Calculated properties

Crystal	Space group	Case	Method	Remark	Result	lab value
LaLuO2F2	R-3m	-	PBE	-	net spin moment 0.00 μ_B/atom	-
Ir2NiSi (iridium nickel silicide)	Pnma	interstitial copper	r2SCAN	-	binding energy of a single interstitial Cu atom -2.36 eV; excess volume of the cell with one added Cu atom over the pristine cell 13.0 Å^3; change in total magnetic moment of the cell on adding one Cu atom 1.61 μ_B	-
Sc-Hf-Ir compound ScHfIr8	P4/m	-	r2SCAN	-	net spin moment 0.00 μ_B/atom	-
Ca4FeO5 (calcium iron oxide)	R-3m	-	r2SCAN+rVV10	the magnetic order is undecided	net spin moment 0.40 μ_B/atom	-
silver tetrachloroaluminate (AgAlCl4)	P-42c	-	HSE06	-	calculated lowest direct bandgap 5.26 eV; mass per unit volume 2.37 g/cm3; signed distance to the hull of all other phases (positive above) -51 meV atom⁻¹	-
Ba5(Se3)(HF2)2F6	P1	-	r2SCAN+rVV10	-	mass per unit volume 4.71 g/cm3; cohesive energy of the solid 4.76 eV atom⁻¹	-
K5Mn6Sb4As2	I4/mmm	-	PBE	-	volume 26.8 A^3/atom	-
thorium monosilicide (ThSi)	Cmcm	-	r2SCAN	-	mass per unit volume 8.84 g/cm3; signed distance to the hull of all other phases (positive above) 15 meV atom⁻¹; cohesive energy of the solid 6.01 eV atom⁻¹; density of states at the Fermi level 0.57 per eV per atom	ThSi (Pnma): density = 9.03 g/cm³
La-U-Pt-In compound La3U2Pt2In4	Pbam	-	r2SCAN	-	volume 26.8 A^3/atom	-
LaFeAsO	P4/nmm	-	r2SCAN	-	volume 18.3 A^3/atom	volume = 17.79 Å³/atom (diffraction)
KBi2FeO6 (potassium bismuth iron oxide)	R3	-	r2SCAN	-	volume 13.6 A^3/atom	-
LuAgSe2 (lutetium silver selenide)	I41md	-	r2SCAN+D4	-	calculated lowest direct bandgap 2.24 eV	-
sodium orthotantalate (Na3TaO4)	P2/c	-	r2SCAN	-	mass per unit volume 5.42 g/cm3; signed distance to the hull of all other phases (positive above) 5 meV atom⁻¹; cohesive energy of the solid 5.33 eV atom⁻¹	-
calcium dichloride (CaCl2)	Pbca	-	a fit to the RPA's screening (on r2SCAN's bands)	-	range-separation parameter 1.31 Å⁻¹	-
corundum-type gallia	-	-	PBE	-	calculated VBM–CBM gap 2.40 eV	band gap = 5.1 eV (α, corundum)
NbOCl2	P21/c	-	HSE06	-	calculated lowest direct bandgap 1.84 eV	-
Cr2OsO6 (chromium osmium oxide)	P42/mnm	-	r2SCAN+U	-	mass per unit volume 7.12 g/cm3; density of states at the Fermi level 0.362 per eV per atom	-
Ga3Te3I2Br	P31m	-	HSE06	-	calculated lowest direct bandgap 2.08 eV	-
BaPb2MgF8 (barium lead magnesium fluoride)	P4mm	-	HSE06	-	E_f -3.11 eV atom⁻¹	-
SrMgSi (strontium magnesium silicide)	Pnma	-	HSE06	-	calculated VBM–CBM gap 0.36 eV	-
Ba2VWO6 (barium vanadium tungsten oxide)	Fm-3m	-	HSE06	-	μ_0M_s 0.00 T	-
SrThZn4Ge4 (strontium thorium zinc germanide)	P4/mmm	-	r2SCAN+rVV10	-	net spin moment 0.00 μ_B/atom	-
ScSF	P4/nmm	no spin	PBE	-	bulk modulus B0 117 GPa	-
chalcopyrite zinc silicon nitride	-	-	PBE	-	bulk modulus B0 196 GPa	-
NaCl-type thallous iodide	-	-	PBE	-	mass per unit volume 6.07 g/cm3; signed distance to the hull of all other phases (positive above) -303 meV atom⁻¹; cohesive energy of the solid 2.34 eV atom⁻¹	TlI (Cmcm): cohesive energy = 2.1 eV per atom; TlI (yellow rhombic, Cmcm): density = 7.1 g/cm³
LiNiSbO4	Imma	-	r2SCAN+U	-	mass per unit volume 5.33 g/cm3; signed distance to the hull of all other phases (positive above) 2 meV atom⁻¹	-
BiCdO2Br	P21/m	-	vdW-DF3-opt2	-	volume 20.2 A^3/atom	-
GdCdGa	P-62m	-	r2SCAN	-	volume 22.5 A^3/atom	-
K2TiN2 (potassium titanium nitride)	Ibam	spin-paired calculation	r2SCAN+rVV10	-	bulk modulus B0 55 GPa	-
Cu3VTeS3	R3m	-	r2SCAN	-	mass per unit volume 4.64 g/cm3; signed distance to the hull of all other phases (positive above) -3 meV atom⁻¹; cohesive energy of the solid 4.05 eV atom⁻¹	-
CaSnN2 (calcium tin nitride)	I41/amd	-	r2SCAN	-	calculated VBM–CBM gap 1.57 eV	CaSnN2 (R-3m): band gap = 2.3 eV (UV-vis diffuse reflectance)
Mn3Fe2Se6 (manganese iron selenide)	C2	-	HSE06	-	calculated lowest direct bandgap 1.55 eV	-